{"compound": "In₂S₃ (indium sulfide)", "space_group": "Imm2, #44", "method": "r²SCAN+rVV10", "bulk modulus [GPa]": 30, "experiment": "In2S3 (I41/amd): bulk modulus = 63 GPa (powder, high-pressure X-ray diffraction)"}
{"compound": "Al₂Ga₂Zn", "space_group": "Ibam, #72", "method": "r2SCAN meta-GGA", "electrons per atom (filled shells, Zn 3d)": 10, "band centre from the Fermi level (filled shells, Zn 3d) [eV]": -7.86, "electrons per atom (filled shells, Ga 4s)": 1.2, "band centre from the Fermi level (filled shells, Ga 4s) [eV]": -6.04, "electrons per atom (filled shells, Ga 4p)": 2.2, "band centre from the Fermi level (filled shells, Ga 4p) [eV]": -3.74}
{"compound": "MgHfN2", "space_group": "Pnma", "method": "r2SCAN meta-GGA", "electrons per atom (filled shells, Hf 5d)": 2.1, "band centre from the valence band top (filled shells, Hf 5d) [eV]": -3.29, "electrons per atom (filled shells, N 2p)": 4.5, "band centre from the valence band top (filled shells, N 2p) [eV]": -2.64}
{"compound": "AuCaGaMg", "space_group": "Cmc2₁, #36", "method": "r2SCAN meta-GGA", "absorption of a small sphere in water (400 to 700 nm) [μm²/μm³]": 16, "absorption of a small sphere in water (700 to 1350 nm) [μm²/μm³]": 6.3}
{"compound": "F₆NaRhTl₂", "space_group": "Fm3̄m, #225", "method": "r2SCAN meta-GGA", "mean electron mass [m_e]": 1.20}
{"compound": "La2MgIr3P4", "space_group": "P-4m2", "method": "r2SCAN meta-GGA", "unscreened plasma energy of free electrons [eV]": 4.07, "least unscreened plasma energy over polarisations [eV]": 2.77, "lowest plasmon [eV]": 17.32, "sunlight absorbed by an opaque piece [%]": 50, "daylight through a 10 nm film [%]": 41, "width of hyperbolic range [eV]": 0.00}
{"compound": "ErSeI", "space_group": "Pmmn", "method": "r²SCAN+rVV10", "elastic constant (C11) [GPa]": 65.7, "elastic constant (C12) [GPa]": 16.0, "elastic constant (C13) [GPa]": 8.8, "elastic constant (C22) [GPa]": 108, "elastic constant (C23) [GPa]": 12.8, "elastic constant (C33) [GPa]": 15.5}
{"compound": "cotunnite (PbCl2)", "space_group": "Pnma", "method": "r²SCAN+rVV10", "electron mass (along b) [m_e]": 0.35, "electron mass (along a) [m_e]": 0.85, "electron mass (along c) [m_e]": 2.2}